Computed values

With HSE06, we obtain for a HfNiSi(10-11) slab (R-3m, rhombohedral) (thickness t = 7.0 Å) a calculated band gap of 0.00 eV.
With HSE06+D3(BJ), we obtain for a Bi atom occupying a Hf lattice site (next to 6 Te) in Hf2ZrSeTe5 (P3m1, trigonal) (1/8 substitution) (remark: doubtful: it includes the strain energy of another functional's geometry) an energy of substitution of 3.41 eV.
Calculations on ordered CdSn0.5Si0.5O3 (R3, rhombohedral) with TASK yield a calculated maximum gap around the Fermi energy of 3.297 eV and a calculated occupied-unoccupied gap of 3.297 eV.
With LDA, we obtain for SrNiAgGe (P4/nmm, tetragonal) (remark: doubtful: it includes the strain energy of another functional's geometry) an enthalpy of formation of -0.34 eV atom⁻¹.
Calculations on the neutral N vacancy (site 2 of 8) in ordered In0.375Ga0.375Al0.25N (Pm, monoclinic) (32-atom cell, chemical potentials of the pure elements) with PET-OMat-S (machine-learned potential) yield a formation enthalpy of 2.45 eV.
Calculations on an YMnSiN(100) slab (P4/nmm, tetragonal) (thickness t = 7.2 Å) with r2SCAN yield a net spin moment of 0.49 μ_B/atom.
Calculations on Pb substituting for Ti in LiNbO3-type ZnTiO3 (R3c) (1 in 8) with PBEsol yield an energy of substitution of 7.14 eV.
With r2SCAN+rVV10, we obtain for the neutral Ga vacancy in ordered In0.2Ga0.4Al0.4N (Imm2, orthorhombic) (cell size N_atoms = 30) a net spin magnetisation per cell of 3 Bohr magnetons and a largest local magnetic moment (spin contribution) of 0.588 Bohr magnetons.
Calculations on a W3GaAl3Ge2(001) slab (C2, monoclinic) (thickness t = 13.3 Å) with r2SCAN yield a workfunction of 4.39 eV.
Calculations on a neutral Se antisite on the Ni site (next to 2 S and 4 Se) in a sheet of ordered NiSe1.5S0.5 (cell size N_atoms = 36) with r2SCAN yield a vertical distance between the top and bottom atoms of 2.950 Å, an average outward movement of the atoms coordinating the defect site of 0.217 Å and a greatest distance moved by any host atom of 0.257 Å.
Calculations on an Ag atom occupying a Pd lattice site in MgPd2Au5 (Pbam, orthorhombic) (1/8 substitution) with HSE06 yield an energy of substitution of 0.56 eV.
Calculations on tantalum pentoxide (Pmmn, orthorhombic) with B1WC yield a calculated maximum gap around the Fermi energy of 3.694 eV and a calculated occupied-unoccupied gap of 3.694 eV. As measured, Ta2O5 (phase not stated) has a band gap of 4.2 eV (300 K).
Calculations on a neutral Nb vacancy in Ba3ScNb2O9 (P-3m1) (30-atom cell, from the pure elements) with HSE06 (remark: doubtful: it includes the strain energy of another functional's geometry) yield a formation enthalpy of 13.84 eV.
With PBEsol+DMFT, we obtain for Ru2IrO6 (P-3m1, trigonal) a max. long-lived d moment (PM state) of 0.107 Bohr magnetons, a maximum short-time (τ = 0) d-shell moment of 1.276 Bohr magnetons and a quasiparticle mass enhancement 1/Z of 1.083.
With HSE12s, we obtain for the neutral Ti vacancy (site 2 of 3) in Ti4CoCu3 (I4mm, tetragonal) (cell size N_atoms = 32) a mean density of states in a window of roughly ±0.4 eV centred on E_F of 0.549 states/eV per atom.
Calculations on WMo2VSe8 (Pmm2, orthorhombic) with r2SCAN+rVV10 yield a unit-cell edge length a of 3.307 Å, a b lattice parameter of 12.92 Å and a c-axis length of 5.743 Å.
With PBEsol, we obtain for a neutral B vacancy (9-fold site) in W3CoB3 (Cmcm) (42-atom cell, from the pure elements) a formation enthalpy of 1.56 eV.
Calculations on S substituting for O in Ba2NiOsO6 (Fm-3m) (1 in 24) with sX-LDA (remark: doubtful) yield a net spin magnetisation per cell of 12 Bohr magnetons and a largest local magnetic moment (spin contribution) of 2.194 Bohr magnetons.
Calculations on a film, in (110) orientation, of Ti3Sn (around 10 angstroms thick, outermost tin swapped out for indium) with LDA (remark: doubtful) yield a workfunction of 4.46 eV.
Calculations on a MgZn2(001) slab (C2/c, monoclinic) (thickness t = 12.1 Å) with r2SCAN yield a mean density of states in a window of roughly ±0.2 eV centred on E_F of 0.253 states/eV per atom.
With HSE06, we obtain for an Au atom occupying a Zn lattice site in ordered Mg0.25Hg0.5Zn0.25S (R3m, rhombohedral) (1/4 substitution) a calculated maximum gap around the Fermi energy of 0.782 eV, a calculated occupied-unoccupied gap of 0.089 eV and a largest local magnetic moment (spin contribution) of 0.302 Bohr magnetons.
With SevenNet-0 (machine-learned potential), we obtain for Ni2MnFe (C2, monoclinic) an arithmetic mean of the Voigt and Reuss shear moduli of 50.03 GPa, a Hill Young's modulus E_H of 128.6 GPa, a max. Γ phonon freq. (computed cell) of 275.0 cm⁻¹, a Poisson's ratio ν_H in the Hill approximation of 0.285, a polycrystalline P-wave velocity of 4.427 km s⁻¹ and a transverse elastic wave velocity in the polycrystal of 2.426 km s⁻¹.
Calculations on Cu2SiSe4 (I-42m, tetragonal) with PET-OMat-S (machine-learned potential) yield an enthalpy of formation of -0.23 eV atom⁻¹.
With vdW-DF-C09, we obtain for a MgY3Pd2CuAl2(010) slab (Amm2, orthorhombic) (thickness t = 12.3 Å) a workfunction of 2.62 eV.
With r2SCAN, we obtain for Fr3YLu2S6 (C2/m, monoclinic) a harmonic mean of the directional hole effective masses of 0.592 m_0, an arithmetic mean of the Voigt and Reuss shear moduli of 28.65 GPa, a Hill Young's modulus E_H of 71.26 GPa, a mixing enthalpy with respect to R-3m FrLuS2 and R-3m FrYS2 of 0.831 meV per atom, a Poisson's ratio ν_H in the Hill approximation of 0.244 and a polycrystalline P-wave velocity of 3.695 km s⁻¹.
With HSE06, we obtain for a PbF3(001) slab (Fm-3m, cubic) (thickness t = 4.5 Å) a specific surface energy of 0.23 J m-2.
With r2SCAN, we obtain for a chalcopyrite zinc germanium nitride(110) slab (thickness t = 6.4 Å) a calculated direct band gap of 1.904 eV. Experimentally, bulk ZnGeN2 (Pna21) has a band gap of 3.2 eV (powder, diffuse reflectance at room temperature).
Calculations on SnS2 (R-3m) with TM yield a calculated maximum gap around the Fermi energy of 1.535 eV and a calculated occupied-unoccupied gap of 1.535 eV. Experiment gives SnS2 (CdI2 type, P-3m1) a band gap of 2.22 eV (single crystal, 300 K, indirect, allowed transitions, optical absorption).
With r2SCAN+D3(BJ)-ATM+SOC, we obtain for Cd3S2Te (Imm2, orthorhombic) (remark: doubtful: it includes the strain energy of another functional's geometry) an enthalpy of formation of -0.72 eV atom⁻¹.
Calculations on Mn2Fe5Co (P3m1, trigonal) with HISS yield a calculated band gap of 0.00 eV.
With r2SCAN+D3(BJ), we obtain for Sr substituting for K in K4AuCuAs2 (C2/m) (1 in 16) a calculated maximum gap around the Fermi energy of 1.177 eV and a calculated occupied-unoccupied gap of 0.000 eV.
Calculations on an ultrathin sheet of Sc2Bi2Sb2Te9 (Cm, monoclinic) (layer count 2) with MACE-MPA-0+D3(BJ) (machine-learned potential) yield a cleaving energy of 0.42 J m-2.